Computed values

According to optB86b-vdW, B2 CuTi (lattice fixed to that of TiRu) has a DOS near E_F (about ±0.2 eV) of 0.875 states/eV per atom, an average Fermi velocity of 2.878 10⁵ m/s, a DOS spin polarization near E_F of -4.15 % and a maximum site-projected spin moment of 0.598 μ_B. According to r²SCAN, AuYCa₂O₆ [Fm3̄m, no. 225] has a formation energy of -2.13 eV atom⁻¹. According to HSE06, c-Zr₃N₄ [I4̄3d, no. 220] (under biaxial strain of +1% in the (110) plane) has a minimum optical phonon frequency ω_min at the Γ point (imaginary modes negative) of 124.2 cm^-1. At the r²SCAN level, ZrHf₃C₂S₂ [P3m1, no. 156] shows a formation energy of -1.55 eV atom⁻¹. According to PBEsol+DMFT, PtIrRuTi [Pmmm, no. 47] has a largest long-lived d-shell local moment in the paramagnetic state of 0.168 μ_B, a highest instantaneous on-site magnetic moment of the d electrons of 1.562 μ_B and a mass enhancement factor of 1.127. At the HSE06 level, Ca3WO6 [P21/c] (+2.4% biaxial strain in the (100) plane, other dimensions held) shows a calculated VBM–CBM gap of 4.68 eV. Experiment gives unstrained Ca3WO6 (P21/c) a band gap of 3.6 eV (powder, diffuse reflectance). According to PBEsol, LiAgGa2S4 [I-42m] has an elastic Debye temperature θ_D of 295.9 K. According to r²SCAN, double perovskite MgBa₂TeO₆ (remark: doubtful) has a hole effective mass m_h* harmonically averaged over directions of 1.289 m_0. At the r²SCAN level, CaSn2Te3 [P-3m1] shows a hole effective mass m_h* harmonically averaged over directions of 0.129 m_0. According to MS2, calcite CaCO₃ [R3̄c, no. 167] has a calculated VBM–CBM gap of 5.67 eV. At the B3LYP level, roquesite (InCuS₂) (-3% biaxial (100) strain at constant perpendicular cell length) shows a calculated lowest direct bandgap of 1.561 eV, an energy relative to the unstrained structure of 17.82 meV/atom and a direction-averaged in-plane stress σ_ip (positive for tension) of -4.505 GPa. In the lab, unstrained InCuS2 (chalcopyrite, I-42d) shows a band gap of 1.53 eV (300 K). At the PET-OMAD-S (machine-learned potential) level, AlIn₄SbP₄ [Imm2, no. 44] shows a G_Hill of 29.52 GPa, a polycrystalline Young's modulus (Hill) of 76.41 GPa, a Γ-point frequency of the computational cell's topmost phonon branch of 410.7 cm^-1, an energy of mixing ΔE_mix (reference states: In₄AlSb₅ and In₄AlP₅, both in space group Imm2) of 25.17 meV/atom, an isotropic Poisson ratio (VRH) of 0.294 and an estimated Vickers hardness (empirical correlation) of 4.457 GPa. At the SevenNet-0 (machine-learned potential) level, InAg₂Pt [I4̄m2, no. 119] (remark: doubtful: it relaxed to a cell whose proportions differ from the given one's by over 8%) shows a formation energy of -0.18 eV atom⁻¹. According to r²SCAN, Li₂RbCsS₂ [P4mm, no. 99] has a density of 3.285 g cm⁻³, an average nearest-neighbour interatomic distance of 2.825 Å, an a-axis length of 4.433 Å, a c-axis lattice parameter of 7.624 Å and a mean S-site bond distance (CN = 4) of 2.552 Å. At the r²SCAN level, KLiTlSb [R3m] shows an average κ_L at room temperature of 0.638 W/m-K, a lattice thermal conductivity perpendicular to the c axis at room temperature of 0.778 W/m-K, a κ_L along the c axis at room temperature of 0.360 W/m-K and an average κ_L at room temperature (isotopically pure) of 0.644 W/m-K. At the r²SCAN level, LiCo2Si [Fm-3m] shows an atomic volume of 9.9 Å³ per atom.